Calculated properties

Formula	Symmetry	Theory	Mean atomic volume [Å3/atom]	experiment
Ti2VIn	P4/mmm	DFT-r2SCAN	17.4	-
Cs2Na2ThO4	C2/m	DFT-r2SCAN	20.8	-
Rb2LiRhBr6	P-3m1	r²SCAN+rVV10	28.8	-
CaNiGa5	P4/mmm	DFT-r2SCAN	17.2	-
ordered Sr0.5Ca0.5CuGa	P-3m1	DFT-r2SCAN	22.0	-
V3Se4	C2/m	DFT-r2SCAN	19.4	volume = 18.24 Å³/atom (diffraction)
Rb3AlCl6	P21/c	r²SCAN+rVV10	29.6	-
Sc6TeSe2S3	C2/m	DFT-r2SCAN	19.8	-
Y4SiPTe2	P2/m	r²SCAN+rVV10	26.4	-
Ti2Ni2Pt2ZnAl	P-4m2	DFT-r2SCAN	13.8	-
Sc5Mg4Au	P4/mmm	DFT-r2SCAN	22.3	-
orthorhombic KSCN	-	DFT-r2SCAN	21.0	volume = 20.93 Å³/atom (diffraction)
Ba2InGe2	P4/mbm	DFT-r2SCAN	31.0	-
Cs2TlCuBr5	Cmc21	r²SCAN+U+rVV10	36.0	-
RaAg4S3	Cmcm	DFT-r2SCAN	22.7	-
SrAcAl3O7	Cmm2	DFT-r2SCAN	14.0	-
RbYCl4	C2/c	r²SCAN+rVV10	31.4	-
Li2CdCl4	Imma	DFT-r2SCAN	21.5	-
Sc8P3Se4	C2/m	DFT-r2SCAN	20.4	-
Ag2PbSiF8	P2/m	DFT-r2SCAN	14.3	-
RaSrLaBiO6	P-1	DFT-r2SCAN	16.8	-
PdGa2Sn	P21/m	DFT-r2SCAN	18.6	-
Ti3Ru2Pd	P4/mmm	DFT-r2SCAN	14.8	-
Ga2ThCl6	P21/c	r²SCAN+rVV10	29.2	-
C2H7Cl2MnNO2	C2/c	r²SCAN+U+rVV10	11.1	volume = 11.58 Å³/atom (293 K, diffraction)
Ti2TaAlC2	P63/mmc	DFT-r2SCAN	12.9	-
Mg4TiPt5	P4/mmm	DFT-r2SCAN	15.5	-
NbCuZn	I4mm	DFT-r2SCAN	14.4	-
NiPdAu	P4/nmm	DFT-r2SCAN	14.4	-
La12GeSi5	Immm	DFT-r2SCAN	29.8	-
Lu5Ir4Ge10	P4/mbm	DFT-r2SCAN	18.5	-
YCuAl2	Cmcm	DFT-r2SCAN	18.9	-